Simulation summary

Fe3C in Pnma by GGA-PBEsol -> DOS within ~0.4 eV of E_F 0.972 states/eV per atom, degree of spin polarisation around E_F -5.50 %, maximum atom-resolved spin moment 1.828 Bohr magnetons
HfO2 in P42/nmc, -1% biaxial strain in the (110) plane by GW (G0W0@PBE) -> calculated direct gap E_g,dir 6.386 eV; vs measured: unstrained HfO2 (phase not stated): smallest direct gap = 5.9 eV
hexagonal-diamond Ge in P63/mmc, ε_[11-20] = +1.6%, uniaxial by HSE06 hybrid DFT (remark: doubtful: the step to a band edge, which was taken from another method's bands, may not hold here) -> calculated band gap E_g 0.00 eV
BiIn2GaSe6 in R3, [11-20]–[0001] shear strain: +5.4% by GGA-PBEsol -> electron effective mass m* 0.23 m0
TiSiO4 in F-43m, under an applied pressure of 6 GPa by r2SCAN meta-GGA -> calculated direct gap E_g,dir 5.293 eV
Ge2BiSb3Te8 in Pm, (001)-plane biaxial strain: +1.5% by rev-vdW-DF2 -> E_strain 2.921 meV per atom, average of the two in-plane principal stresses (tension taken as positive) 0.980 GPa
CuP2 in P21/c by GGA-PBEsol (remark: doubtful) -> orientationally averaged electronic relative permittivity ε_r,∞ 17.39, n_∞ (orientational average) 4.170; vs measured: CuP2 (monoclinic, P21/c): electronic permittivity = 10.5 (film, 300 K, spectroscopic ellipsometry)
RuRh3Co2 in C2/m, (001)-plane biaxial strain: +2.4% by GGA-PBEsol -> longest Ru bond length in the first coordination shell 2.699 Å, strain perpendicular to the (001) plane -1.124 %